Simulation summary

Task: estimate the PBE result for C15 YbAl2.
Answer: lattice parameter along the a axis 7.879 Å
In the lab, it shows a = 7.884 Å (powder XRD).

Q: What does PBEsol give for spinel CdFe2O4 (Fd-3m)?
A: The enthalpy of formation is -1.2 eV atom⁻¹.
In experiments on it, the formation enthalpy is -1069.8 kJ/mol.

Q: What does BLYP give for RhSi (P21/c)?
A: The V/N is 14 Å3/atom.
When RhSi (P21/c) is measured, the volume is 13.04 Å³/atom (diffraction).

Q: What does rev-vdW-DF2 give for AlB2-type MnB2 (P6/mmm)?
A: The V/N is 8 Å3/atom.
In experiments on it, the volume is 7.92 Å³/atom (diffraction).

Task: estimate the HSEsol result for NaCl-type SnTe.
Answer: rigidity modulus μ of the isotropic aggregate 32.7 GPa, E (polycrystalline average) 79.8 GPa, isotropic Poisson ratio ν 0.219, elastic stiffness constant C11 142 GPa, elastic stiffness constant C12 -0.1 GPa and elastic stiffness constant C13 -0.1 GPa
In experiments on SnTe (Fm-3m), the shear modulus is 20.8 GPa (isotropic average of measured elastic constants), the Young's modulus is 51.2 GPa (ultrasonic pulse echo), the Poisson's ratio is 0.3 (ultrasonic pulse echo), the C11 is 112.5 GPa (298 K) and the C12 is 7.5 GPa (298 K).

Q: What does RPA give for rutile SnO2 (P42/mnm) (with r2SCAN cell and atomic positions) (remark: from white Sn)?
A: The enthalpy of formation is -1.9 eV atom⁻¹.
In the lab, it shows a formation enthalpy of -580.7 kJ/mol, or -2.006 eV/atom (tetragonal, 298 K).

Task: estimate the B3LYP result for Nb5Si3 (I4/mcm).
Answer: V/N 16 Å3/atom
Experiment gives it a volume of 16.03 Å³/atom (diffraction).

Q: What does B3LYP give for WOCl4 (I4) (remark: it relaxed far from the starting structure)?
A: The computed E_gap is 3.4 eV.